First-principles data

According to r²SCAN+rVV10, BaFeF4 [Cmc21, No. 36] has a volume of 14.8 Å³ per atom. In experiments on it, the volume is 15.33 Å³/atom (diffraction).
According to r²SCAN+rVV10, the (001) surface of Sr2ZnSbP [Cmc21] (remark: may be polar) has a surface energy of 0.78 J/m².
According to AMSET without the carriers' screening of phonons (r²SCAN's bands fitted to HSE06's, with spin-orbit coupling), Cd2ZnSe3 [Imm2] has a share of polar phonons in the pure crystal's scattering of electrons at 900 K of 96 %, a ratio of the best axis's peak power factor with electrons at 900 K by AMSET to the worst axis's at that doping of 1.0, a peak power factor with electrons at 900 K by AMSET along the best axis of 4.9 μW/(cm K²), a conductivity with 10¹⁹ electrons per cm³ at 900 K by AMSET of 127 S/cm and a mobility with 10¹⁹ electrons per cm³ at 900 K by AMSET of 79 cm²/(V s).
At the DFT-r2SCAN level, a (110) slab of Hf2AlSi [Amm2, No. 38] shows a surface energy of 1.84 J/m².
At the DFT-r2SCAN level, Bi5Ir2O12 [C2/m, No. 12] shows a formation energy of -1.12 eV per atom.
According to HSE06+D3, α-KNO3 [Pnma, No. 62] has a calculated band gap of 5.10 eV.
According to DFT-HSE06, Ag2HgSiSeS3 [Cm, No. 8] has a calculated band gap of 1.41 eV.
At the Ziman's formula (on r²SCAN's electron-phonon coupling, with PBEsol's spin-orbit correction) level, W3B2 [P4/mbm, No. 127] shows a rise of the phonon-limited resistivity with temperature at 300 K in r2SCAN, with any correction for spin-orbit coupling of 0.388 % per K.